Computed values

crystal & symmetry & experiment & theory & atomic volume [Å3/atom] \\
\hline
WMo & Imma, #74 & - & PBEsol & 16 \\
GeSiCSn & P3m1, #156 & - & PBE & 19 \\
CaSrZr$_{2}$O$_{6}$ & Amm2, #38 & - & rigid-ion Morse (force field) & 14 \\
VGeH & P-6m2, #187 & - & PBEsol & 10 \\
ZrGeO$_{4}$ & P2$_{1}$/c, #14 & ZrGeO4 (I41/a): volume 10.41 Å³/atom (diffraction) & PBEsol & 10 \\
Al3GaPAs2Sb & Cm & - & GFN1-xTB (tight binding) & 23 \\
La$_{4}$HfZr$_{3}$O$_{14}$ & R-3m, #166 & - & MACE-MPA-0 (machine-learned potential) & 15 \\
Sr$_{5}$Sb$_{3}$O$_{12}$ & P-1, #2 & - & SevenNet-0 (machine-learned potential) & 15 \\
Zn$_{2}$SnGeO$_{6}$ & R3, #146 & - & PBE & 11 \\
In$_{3}$Al$_{2}$GaS$_{3}$Se$_{3}$ & Cm, #8 & - & PET-OMat-S+D3(BJ) (machine-learned potential) & 25 \\
rock-salt NaCl & Fm-3m & volume 22.43 Å³/atom (diffraction) & PBE & 23 \\
ScInN$_{2}$ & P4/mmm, #123 & - & PBEsol & 12 \\
AgTlTe & Pnma & volume 27.44 Å³/atom (diffraction) & SevenNet-0 (machine-learned potential) & 29 \\
Be$_{3}$Y$_{2}$As$_{4}$ & P-6m2, #187 & - & rSCAN & 22 \\
ScGa3N4 & Pm-3m & - & PBE & 10 \\
GeSe$_{2}$ & I-42d, #122 & - & PBE & 29 \\
Ta$_{2}$WN$_{3}$ & P-62m, #189 & - & PET-MAD-S 1.6 (machine-learned potential) & 11 \\
Ta$_{5}$NbSb$_{2}$ & P-4m2, #115 & - & LAK & 19 \\
InGa$_{2}$Al$_{3}$PN$_{5}$ & Cm, #8 & - & PBE & 14 \\
Sn$_{2}$SeS$_{3}$ & R-3m, #166 & - & PET-OMAD-S (machine-learned potential) & 24 \\
ilmenite MgTiO$_{3}$ & - & volume 10.25 Å³/atom (diffraction) & SevenNet-l3i5 (machine-learned potential) & 11 \\
Cs$_{2}$Pb$_{2}$Br$_{3}$Cl$_{3}$ & Fmmm, #69 & - & r²SCAN & 39 \\
PtCu$_{4}$ & Immm, #71 & - & MACE-MPA-0 (machine-learned potential) & 13 \\
TiTaSi$_{2}$ & Immm, #71 & - & PBEsol & 15 \\
CdMgZn$_{2}$S$_{3}$Se & Cm, #8 & - & WC & 22 \\
SnGeSi$_{8}$C$_{10}$ & C222, #21 & - & GFN1-xTB (tight binding) & 12 \\
B$_{2}$NP & P3m1, #156 & - & PET-MAD-S 1.6 (machine-learned potential) & 9 \\
rock-salt TiC & - & volume 10.13 Å³/atom (diffraction) & PBEsol & 10 \\
Nb$_{2}$WMo$_{3}$S$_{6}$Se$_{6}$ & P-62m, #189 & - & rev-vdW-DF2 & 20 \\
SnGe$_{3}$ & Fmm2, #42 & - & GFN1-xTB (tight binding) & 27 \\
6R-PbI2 & R-3m & volume 41.84 Å³/atom (diffraction) & PET-OMAD-S+D3(BJ) (machine-learned potential) & 38 \\
CdZnSeS & I2$_{1}$2$_{1}$2$_{1}$, #24 & - & Stillinger-Weber (force field) & 24 \\